With DFT-PBEsol, we obtain for L12 Pt3In [No. 221] a lowest optical phonon at the zone centre (negative if imaginary) of 103.2 cm⁻¹.
Calculations on CrB-type yttrium monosilicide with PET-OMat-S (machine-learned potential) yield a lowest optical phonon at the zone centre (negative if imaginary) of 141.7 cm⁻¹.
With rev-vdW-DF2, we obtain for Ge2Si [No. 119] (+1% biaxial strain in the (110) plane) a lowest optical phonon at the zone centre (negative if imaginary) of 78.72 cm⁻¹.
With DFT (r2SCAN), we obtain for ZrPdSn [F-43m] (+1.5% biaxial strain in the (111) plane) a lowest optical phonon at the zone centre (negative if imaginary) of 165.8 cm⁻¹.
With SevenNet-0 (machine-learned potential), we obtain for Cs2YTa2O8 [No. 123] a lowest optical phonon at the zone centre (negative if imaginary) of -134.5 cm⁻¹.
With DFT-PBEsol, we obtain for LaSO [Cmce] (+1.5% uniaxial strain along [100], other dimensions held) a lowest optical phonon at the zone centre (negative if imaginary) of 40.98 cm⁻¹.
With DFT-PBE, we obtain for L12 Pd3Sn [No. 221] a lowest optical phonon at the zone centre (negative if imaginary) of 101.9 cm⁻¹.
Calculations on TaAl [P-6m2] with DFT-PBE yield a lowest optical phonon at the zone centre (negative if imaginary) of 168.7 cm⁻¹.
Calculations on InGaN2 [P3m1] (+2.4% shear strain between [0001] and [1-100]) with DFT (LDA) yield a lowest optical phonon at the zone centre (negative if imaginary) of 105.9 cm⁻¹.
Calculations on Li3La [No. 225] with vdW-DF-cx yield a lowest optical phonon at the zone centre (negative if imaginary) of 199.2 cm⁻¹.
Calculations on cadmium carbonate [No. 167] (on the lattice of ZnCO3) with DFT-PBE yield a lowest optical phonon at the zone centre (negative if imaginary) of -116.2 cm⁻¹, a mean electronic relative permittivity of 3.405, a long-wavelength refractive index (mean over directions) of 1.845 and a birefringence (extraordinary less ordinary index) of -0.242. When unstrained CdCO3 (R-3c) is measured, the refractive index is 1.605 (at 589 nm, along c, tabulated mineral optical data).
With PET-MAD-S 1.6 (machine-learned potential), we obtain for ScZrH4 [R-3m] a lowest optical phonon at the zone centre (negative if imaginary) of 185.5 cm⁻¹.